Calculated properties

ordered Sn0.5Si0.5C4 [Cm]; PET-OMat-S (machine-learned potential) (remark: without LO-TO splitting); highest zone-center phonon: 1119 cm-1
defect chalcopyrite In2ZnTe4; PBEsol (remark: without LO-TO splitting); highest zone-center phonon: 182 cm-1 [lab value: highest zone-centre phonon 171 cm⁻¹ (far-infrared reflectivity)]
GaAlN2 [P3m1], +2.25% biaxial strain in the (0001) plane, other dimensions held; PBE (remark: without LO-TO splitting); highest zone-center phonon: 657 cm-1
Zn3PbSeSTe2 [Cm]; PET-OMat-S (machine-learned potential) (remark: without LO-TO splitting); highest zone-center phonon: 277 cm-1
Ni2Zr2GeSi3 [Pm]; SevenNet-l3i5 (machine-learned potential) (remark: doubtful: it relaxed to a cell whose proportions differ from the given one's by over 8%; without LO-TO splitting); highest zone-center phonon: 390 cm-1
3R-RhCuO2, +3.6% biaxial (0001) strain at constant perpendicular cell length; PBE (remark: without LO-TO splitting); highest zone-center phonon: 608 cm-1
ZrSe2, isolated sheet; PBEsol (remark: without LO-TO splitting); highest zone-center phonon: 257 cm-1
rock-salt ScS [Fm-3m], +4.5% biaxial (111) strain at constant perpendicular cell length; PBE (remark: without LO-TO splitting); highest zone-center phonon: 254 cm-1
HfSi4C5 [Cm]; GFN1-xTB (tight binding) (remark: without LO-TO splitting); highest zone-center phonon: 818 cm-1
2H-WS2, ε_[11-20] = -2.25%, uniaxial; r2SCAN+D3(BJ) (remark: without LO-TO splitting); highest zone-center phonon: 449 cm-1 [lab value: WS2 (P63/mmc): highest zone-centre phonon 438 cm⁻¹ (at 300 K, by infrared reflectance, on a pressed pellet)]
BN, sheet; Tersoff (force field) (remark: without LO-TO splitting); highest zone-center phonon: 1665 cm-1
ZrN [P63/mmc], +0.8% biaxial strain in the (0001) plane; PET-OMAD-S (machine-learned potential) (remark: without LO-TO splitting); highest zone-center phonon: 631 cm-1
Al3Cu3Rh2 [P-6m2]; SevenNet-l3i5 (machine-learned potential) (remark: without LO-TO splitting); highest zone-center phonon: 367 cm-1
AlTi [P4/nmm], ε_[100] = -0.5%, uniaxial; r²SCAN (remark: without LO-TO splitting); highest zone-center phonon: 293 cm-1
Co3PtGeS2 [R-3m]; MACE-MPA-0 (machine-learned potential) (remark: without LO-TO splitting); highest zone-center phonon: 352 cm-1
ordered MnS0.5Se0.5 [P-6m2]; SevenNet-l3i5 (machine-learned potential) (remark: doubtful: it relaxed to a cell whose proportions differ from the given one's by over 8%; without LO-TO splitting); highest zone-center phonon: 246 cm-1
SnMg2SiO6 [R3], with the lattice vectors of Mg2GeSiO6; PBE (remark: without LO-TO splitting); highest zone-center phonon: 738 cm-1
SrAl2HfO6 [P4/mmm]; MACE-MPA-0 (machine-learned potential) (remark: without LO-TO splitting); highest zone-center phonon: 827 cm-1
WGe2 [I4/mmm], under 3 GPa; r²SCAN (remark: without LO-TO splitting); highest zone-center phonon: 280 cm-1
Al2GaAs3 [I-4m2], ε_[001] = -1%, uniaxial; PBEsol (remark: without LO-TO splitting); highest zone-center phonon: 382 cm-1
Al3As2Sb [P3m1], +1.5% uniaxial strain along [0001], other dimensions held; PET-MAD-S 1.6 (machine-learned potential) (remark: without LO-TO splitting); highest zone-center phonon: 359 cm-1
NaCl-type BaS, ε_[001] = -1%, uniaxial; PBE (remark: without LO-TO splitting); highest zone-center phonon: 151 cm-1 [lab value: unstrained BaS (Fm-3m): highest zone-centre phonon 150 cm⁻¹ (infrared reflection TO mode)]
B2 RuAl [Pm-3m], -1.5% uniaxial strain along [001]; PBEsol (remark: without LO-TO splitting); highest zone-center phonon: 327 cm-1
Al3BN2As2 [Pmm2]; PBE (remark: without LO-TO splitting); highest zone-center phonon: 715 cm-1